DFT (r2SCAN) run on rhombohedral Ba₃NiO₄ (space group R3̄c, No. 167), [0001] axis strained uniaxially by +1% finished: mean transverse normal strain = -0.233 %
mBEEF run on orthorhombic CrMn₃Ni₂ (space group Amm2, No. 38), under 8 GPa pressure finished: density of states N(E) averaged over approximately EF ± 0.2 eV = 1.212 states/eV per atom
DFT (PBEsol) run on tetragonal ordered Mg₀.₅Cd₀.₅SiAs₂ (space group I4̄, No. 82) finished: enthalpy of formation = -0.19 eV atom⁻¹
hybrid DFT (HSE06) run on rhombohedral Ca₃NiMnO₆ (space group R3̄c, No. 167) (remark: not the ground state) finished: largest single-site spin moment (m_max) = 2.902 Bohr magnetons, median of the optical transition energies = 9.463 eV; vs observed: ordered moment = 2.2 μB (for Mn, neutron powder diffraction)
DFT (r2SCAN) run on Mg2Sc2Hf (space group I4/mmm) finished: density ρ = 4.554 g/cm³, mean nearest-neighbour (NN) spacing = 3.134 Å, unit cell dimension a = 3.233 Å, cell parameter along the c axis = 22.11 Å, Hf-site bond length averaged over the 12 nearest neighbours = 3.184 Å
DFT (r2SCAN) run on rhombohedral Ir₃Zn₂ (space group R3̄m, No. 166) finished: mean atomic volume = 14.0 Å³/atom
MACE-MPA-0 (machine-learned potential) run on monoclinic TiNi₂Al₅ (space group P2/m, No. 10) finished: lowest zone-center optical phonon frequency (negative if imaginary) = -47.81 cm⁻¹
DFT (r2SCAN) run on triclinic BaSbH (space group P1, No. 1), ε_biax = +3% in the (010) plane, all other strains zero finished: calculated direct band gap = 0.709 eV
DFT (PBEsol) run on monoclinic Pb₂BiNbO₆ (space group C2/m, No. 12) finished: mean atomic volume = 14.8 Å³/atom
rev-vdW-DF2 run on Re3S5Se (space group P3m1) (remark: doubtful: it relaxed to a cell whose proportions differ from the given one's by over 8%) finished: enthalpy of formation = -0.34 eV atom⁻¹
BEEF-vdW run on tetragonal GdAu₂Si₂ (space group P4/nmm, No. 129) finished: calculated energy band gap = 0.00 eV
DFT (LDA) run on A15 Fe (space group Pm3̄n, No. 223) finished: density of states N(E) averaged over approximately EF ± 0.2 eV = 1.421 states/eV per atom, spin polarisation of the electronic states near the Fermi level = 38.08 %, largest single-site spin moment (m_max) = 2.143 Bohr magnetons; vs observed: Fe (fcc, Fm-3m): ordered moment = 0.7 μB (for Fe, metastable fcc phase)
EAM (force field) run on monoclinic Pt₃Al₅ (space group C2/m, No. 12) (remark: doubtful: it relaxed to a cell whose proportions differ from the given one's by over 8%) finished: bulk modulus K = 160 GPa
PET-OMat-S (machine-learned potential) run on hexagonal Ni₆ZnIn (space group P6̄m2, No. 187) finished: enthalpy of formation = -0.07 eV atom⁻¹
PET-MAD-S 1.6+D3(BJ) (machine-learned potential) run on Cu2ZnSiTe3S (space group Pc) (remark: without LO-TO splitting) finished: highest-frequency Γ mode without LO–TO splitting = 434 cm⁻¹
WC run on orthorhombic In₇Sn₅ (space group Pmm2, No. 25) (remark: doubtful: it includes the strain energy of another functional's geometry) finished: enthalpy of formation = 0.00 eV atom⁻¹
PBEsol+DMFT run on MnPtNi4 (space group C2/m) finished: calculated energy band gap = 0.00 eV
PET-OMat-S (machine-learned potential) run on cubic PdP₂ (space group Pa3̄, No. 205) finished: bulk modulus K = 140 GPa
DFT (PBEsol) run on monoclinic Ru₄CuRh₃Co₆ (space group Pm, No. 6) finished: density ρ = 10.94 g/cm³, mean nearest-neighbour (NN) spacing = 2.520 Å, unit cell dimension a = 4.501 Å, b = 2.612 Å, cell parameter along the c axis = 14.67 Å, conventional-cell β = 95.96 °
PET-OMat-S (machine-learned potential) run on tetragonal TiCu₄Al₃ (space group P4/mmm, No. 123) (remark: doubtful: it relaxed to a cell whose proportions differ from the given one's by over 8%) finished: bulk modulus K = 122 GPa
DFT (LDA) run on cubic CaHfPb₂O₆ (space group F4̄3m, No. 216) finished: me* = 0.37 mₑ
DFT (PBEsol) run on monoclinic Cd₃SnTe₃S (space group Cm, No. 8) finished: mean atomic volume = 29.3 Å³/atom
DFT (PBEsol) run on SrCuBi (space group P4/nmm) finished: enthalpy of formation = -0.49 eV atom⁻¹
r2SCAN+D3(BJ) run on AuCN (space group P6mm) finished: enthalpy of formation = 0.33 eV atom⁻¹